{"compound": "TiSi3C4", "space_group": "P3m1", "method": "GGA-PBEsol", "volume [Å³/atom]": 11}
{"compound": "spinel In₂CdSe₄", "space_group": "Fd3̄m", "method": "PET-OMat-S (machine-learned potential)", "volume [Å³/atom]": 28}
{"compound": "trigonal ordered Mg₀.₅Zn₀.₅O", "space_group": "P3m1", "system": "(0001) biaxial strain, ε = +1.2%", "method": "MACE-MPA-0+D3(BJ) (machine-learned potential)", "volume [Å³/atom]": 12}
{"compound": "monoclinic ordered In₀.₅Ga₀.₅N", "space_group": "Cm", "system": "-3% [001] uniaxial strain", "method": "GGA-PBEsol", "volume [Å³/atom]": 13}
{"compound": "hexagonal ordered YIn₀.₅Ga₀.₅O₃", "space_group": "P6̄m2", "method": "GGA-PBE", "volume [Å³/atom]": 14}
{"compound": "orthorhombic Sr-Al-Ga compound SrAl₃Ga", "space_group": "F222", "method": "PET-OMat-S (machine-learned potential)", "volume [Å³/atom]": 22}
{"compound": "monoclinic Ag-Au-Sn-Bi compound AgAuSn₆Bi₂", "space_group": "C2", "method": "r2SCAN+rVV10", "volume [Å³/atom]": 26}
{"compound": "orthorhombic Ta-Mo-Ir-Co compound TaMoIrCo₅", "space_group": "Amm2", "method": "GGA-PBE", "volume [Å³/atom]": 12}
{"compound": "Ta6NbC7", "space_group": "R-3m", "system": "at 3 GPa", "method": "GGA-PBEsol", "volume [Å³/atom]": 11}
{"compound": "trigonal ordered GaAs₀.₅Sb₀.₅", "space_group": "P3m1", "method": "r2SCAN+D3(BJ)-ATM", "volume [Å³/atom]": 25}
{"compound": "tetragonal strontium hafnium tantalum oxide (Sr₂HfTaO₆)", "space_group": "P4/mcc", "method": "MACE-MPA-0 (machine-learned potential)", "volume [Å³/atom]": 14}
{"compound": "TiTaCSi", "space_group": "R3m", "method": "SevenNet-l3i5 (machine-learned potential)", "volume [Å³/atom]": 13}
{"compound": "monoclinic HfO₂", "method": "GGA-PBEsol", "volume [Å³/atom]": 11, "experiment": "volume = 11.53 Å³/atom (diffraction)"}
{"compound": "tetragonal perovskite ZrSrO₃", "system": "-2% [110] uniaxial strain", "method": "MACE-MPA-0 (machine-learned potential)", "volume [Å³/atom]": 14, "experiment": "unstrained ZrSrO3 (Pnma): volume = 13.79 Å³/atom (diffraction)"}
{"compound": "trigonal ordered Na₀.₅Li₂.₅Sb", "space_group": "P3m1", "method": "DFT-LDA", "volume [Å³/atom]": 20}
{"compound": "tetragonal TeO₂Se", "space_group": "P4/mmm", "method": "PET-OMat-S (machine-learned potential)", "volume [Å³/atom]": 22}